First-principles data

Task: estimate the GFN1-xTB (tight binding) result for ordered Sn$_{0.5}$Ge$_{0.25}$Si$_{0.25}$ [No. 25] (-0.75% biaxial strain in the (001) plane).
Answer: volume per atom 27.5 Å³ per atom

When unstrained SiC (F-43m) is measured, the volume is 10.35 Å³/atom (diffraction).
Q: What does GFN1-xTB (tight binding) give for 3C-SiC [No. 216] (+3% biaxial strain in the (001) plane)?
A: The volume per atom is 11.7 Å³ per atom.

When NbRh (P4/mmm) is measured, the volume is 15.38 Å³/atom (diffraction).
Task: estimate the AM05 result for NbRh [No. 123].
Answer: volume per atom 15.2 Å³ per atom

Task: estimate the DFT (LDA) result for BaSrTi$_{2}$O$_{6}$ [No. 225] (+2.4% biaxial strain in the (110) plane).
Answer: volume per atom 12.3 Å³ per atom

Experimentally, unstrained Cu (Fm-3m) has a volume of 11.81 Å³/atom (diffraction).
Task: estimate the GFN1-xTB (tight binding) result for hcp Cu [P63/mmc] (+2.25% biaxial strain in the (10-10) plane).
Answer: volume per atom 14.3 Å³ per atom

Q: What does DFT-PBEsol give for Cu$_{5}$AuSn$_{2}$ [No. 38]?
A: The volume per atom is 14.8 Å³ per atom.

Experimentally, NiN2O6 (Pa-3) has a volume of 10.85 Å³/atom (diffraction).
Q: What does DFT-PBEsol give for NiN$_{2}$O$_{6}$ [No. 205]?
A: The volume per atom is 11.0 Å³ per atom.

Task: estimate the MACE-MPA-0 (machine-learned potential) result for Ga$_{5}$Al$_{2}$SbAs$_{6}$ [No. 160] (at 8 GPa).
Answer: volume per atom 22.2 Å³ per atom